Computed values

r²SCAN+rVV10 predicts that WFeGe (F-43m) has a volume of 14.4 Å³/atom. As measured, V3B4 (Immm) has a volume of 8.52 Å³/atom (diffraction). r²SCAN gives V3B4 (P-4m2) a volume of 8.4 Å³/atom. Experiment gives Zr3O (R-3c) a volume of 17.83 Å³/atom (diffraction). r²SCAN predicts that Zr3O (R-3c) has a volume of 18.0 Å³/atom. In the lab, Ba3(AsO4)2 (R-3m) shows a volume of 15.63 Å³/atom (diffraction). HSE gives Ba3(AsO4)2 (R-3m) a volume of 15.9 Å³/atom. r²SCAN gives TiW3 (R-3m) a volume of 15.8 Å³/atom. r²SCAN+U predicts that silver cobaltite (AgCoO2) (R-3m) has a volume of 10.3 Å³/atom. r²SCAN predicts that Y9HgTaMo5O32 (P2) has a volume of 12.7 Å³/atom. HSE gives NdTeF (P4/nmm) a volume of 22.3 Å³/atom. r²SCAN predicts that HfAu2 (P6222) has a volume of 18.6 Å³/atom. r²SCAN gives K4Pr2TeSe2S4 (P2) a volume of 29.9 Å³/atom. When CoSi2 (Fm-3m) is measured, the volume is 12.87 Å³/atom (diffraction). r²SCAN gives CaF2-type cobalt disilicide a volume of 12.5 Å³/atom. HSE gives HgCd3GeTe6 (C2) a volume of 35.3 Å³/atom. Experimentally, LiVS2 (P-3m1) has a volume of 15.19 Å³/atom (diffraction). r²SCAN gives lithium vanadium disulfide (LiVS2) (C2/m) a volume of 15.8 Å³/atom. r²SCAN gives MoO2F2 (R3c) a volume of 15.4 Å³/atom. BEEF-vdW predicts that Ba2Bi6O8Se3 (P-4m2) has a volume of 22.9 Å³/atom. Measurements on Pb2SiO4 (C2) find a volume of 16.01 Å³/atom (diffraction). B3LYP gives dilead silicate (Pb2SiO4) (P21/c) a volume of 16.6 Å³/atom.